When ScRh3 (Pm-3m) is measured, a = 3.898 Å (diffraction). HSE06 predicts that L12 ScRh3 has a lattice constant a of 3.883 Å.
LDA predicts that Ba9SrTi10O30 in P4 has an atomic volume of 12 A^3/atom.
In the lab, MgCr2O4 (Fd-3m) shows an ordered moment of 2.63 μB (for Cr, 4.2 K). LAK gives MgCr2O4 (magnesium chromite) in Fd-3m a spin moment of chromium of 2.46 μ_B.
Experiment gives Ba3MgTa2O9 (P-3m1) a volume of 13.65 Å³/atom (diffraction). rVV10 gives Ba3MgTa2O9 in P-3m1 an atomic volume of 14 A^3/atom.
PBE0 gives Tl2BiP2S7 in C2/c (on the r2SCAN+rVV10 structure) a calculated minimum vertical gap between the valence and conduction bands of 3.56 eV.
In experiments on TiCo (Pm-3m), the C44 is 68 GPa (rectangular parallelepiped resonance). PBEsol gives B2 TiCo in Pm-3m a c33 of 254 GPa, a c44 of 66.5 GPa and a c66 of 66.5 GPa.
Experimentally, NaBF4 (Cmcm) has a formation enthalpy of -1844 kJ/mol (298.15 K, National Bureau of Standards critical evaluation of thermochemical measurements). r2SCAN gives orthorhombic sodium tetrafluoroborate a formation energy per atom of -3.2 eV/atom.
BLYP predicts that Zn2MoO4(SeO3) in P21 (remark: it relaxed far from the starting structure) has a formation energy per atom of -1.6 eV/atom.
In the lab, In2O3 (Ia-3) shows a refractive index of 2.08 (cubic, Tl2O3 type, at 589.3 nm). r2SCAN with spin-orbit coupling, by independent particles and with the shift to HSE06's gap, at 589 nm gives bixbyite indium oxide (on the r2SCAN structure) an optical index n of 2.05 and a refractive index anisotropy (Δn) of 0.000.
PBE0 predicts that tetragonal Cr5Si3 (remark: in its own antiferromagnetic order) has a total magnetic moment per atom of 0.0 μB per atom.
Experimentally, ZnS2 (Pa-3) has a = 5.954 Å (pyrite, synthesized under high pressure). SCAN predicts that ZnS2 (zinc disulfide) in Pa-3 has a lattice constant a of 5.937 Å.
As measured, KCN (Fm-3m) has a formation enthalpy of -113 kJ/mol (298 K). vdW-DF2 predicts that antiferroelectric potassium cyanide has a formation energy per atom of -0.6 eV/atom.
revPBE predicts that HoPt2 in Fd-3m has a formation energy per atom of -1.1 eV/atom.
In experiments on BaNiF4 (Cmc21), a = 4.14 Å (on the paper's own axes). RPBE predicts that BaNiF4 (barium nickel fluoride) in Cmc2_1 has a lattice constant a of 4.255 Å, a b of 15.241 Å and a c lattice constant of 5.971 Å.
PBEsol gives scheelite-type BaMoO4 in I41/a a high-frequency dielectric constant of 3.67.
PBE0 gives AuSe (gold monoselenide) in C2/m a calculated minimum vertical gap between the valence and conduction bands of 2.59 eV.
In experiments on CsBi4Te6 (C2/m), the band gap is 0.08 eV (approximate). HSE06+D3 gives CsBi4Te6 in C2/m a calculated band-gap energy of 0.6 eV.
PBE0 predicts that δ-titanium hydride in Fm-3m has a total magnetic moment per atom of 0.1 μB per atom.
As measured, Ti (P63/mmc) has a Debye temperature of 420 K (compiled low-temperature limit). B3LYP predicts that hexagonal close-packed titanium has a Debye temperature of 501 K.
As measured, Bi2O3 (β, tetragonal, P-421c) has a band gap of 2.58 eV. PBE0 gives alpha-Bi2O3 in P21/c a calculated minimum vertical gap between the valence and conduction bands of 4.38 eV.
When GdAgGe (P-62m) is measured, the volume is 20.92 Å³/atom (diffraction). PBE gives GdAgGe in P-62m an atomic volume of 21 A^3/atom.
BEEF-vdW gives C15 YFe2 a formation energy per atom of -0.1 eV/atom.
G0W0@r2SCAN predicts that α-manganese sulfide (on the r2SCAN structure) has a calculated minimum vertical gap between the valence and conduction bands of 3.18 eV.
Measurements on RbSb (P212121) find a band gap of 0.88 eV. G0W0@r2SCAN gives RbSb in P2_12_12_1 (on the r2SCAN+rVV10 structure) a calculated band-gap energy of 1.5 eV.